| formula | space group | system | functional | result | measured |
|---|---|---|---|---|---|
| rhombohedral Pd2KO3 | R-3m, No. 166 | - | r²SCAN | calculated density 5.00 g/cm^3 | - |
| rhombohedral OsCuO3 | R-3, No. 148 | - | r²SCAN | calculated lowest direct bandgap 0.14 eV | - |
| Tc2AlSi | P4mm | - | r²SCAN | calculated density 7.70 g/cm^3; atomisation energy per atom 5.62 eV per atom; total density of states (TDOS) at EF 0.411 per eV per atom | - |
| rhombohedral SnMo3Ti | R3m, No. 160 | spin-paired calculation | r²SCAN | calculated density 9.15 g/cm^3; atomisation energy per atom 5.03 eV per atom; total density of states (TDOS) at EF 0.403 per eV per atom | - |
| orthorhombic ZrCuKTe3 | Cmcm, No. 63 | - | r²SCAN | calculated density 5.36 g/cm^3; ΔE vs. competing phases -41 meV/atom; atomisation energy per atom 3.83 eV per atom; total density of states (TDOS) at EF 0.04 per eV per atom | - |
| monoclinic Fe2Ni3O6 | C2/m, No. 12 | - | r²SCAN+U | calculated density 5.81 g/cm^3 | - |
| MnFe2O4 | I-4 | - | r²SCAN+U | volume 13.9 Å^3/atom | MnFe2O4 (Fd-3m): volume 10.96 Å³/atom (diffraction) |
| rhombohedral Os5Re2B4 | R-3m, No. 166 | - | r²SCAN | G-modulus 245 GPa; E 605 GPa | - |